Calculated properties

zinc blende GaP (F-43m, cubic) by GW (G₀W₀@PBE) -> calculated band gap Eg 2.25 eV [measured: band gap = 2.3 eV (p-type)]
trigonal Se (P3121, trigonal) by PBE+D4 -> C33 100.6 GPa, C44 40.57 GPa, polycrystalline Poisson's ratio ν (Hill average) 0.212, longitudinal wave speed cL in a polycrystal 3.282 km/s, S-wave velocity of the polycrystalline material 1.984 km/s, elastic Debye temperature θD 225.4 K [measured: C33 = 74.1 GPa (hexagonal, single crystal, 300 K), C44 = 18.3 GPa (single crystal), Poisson's ratio = 0.27, longitudinal speed of sound = 3350 m/s (293 K), Debye temperature = 151.7 K (hexagonal, calorimetric, low-temperature limit, below 4 K); Se (amorphous): transverse speed of sound = 0.96 km/s (290 K)]
anatase HfO2 by PET-OMAD-S (machine-learned potential) -> V/N 13.8 Å3/atom [measured: HfO2 (P21/c): volume = 11.53 Å³/atom (diffraction)]
trigonal Al2 B3 Ga1 N6 (P3m1, trigonal), P = 6 GPa by rev-vdW-DF2 -> V/N 8.0 Å3/atom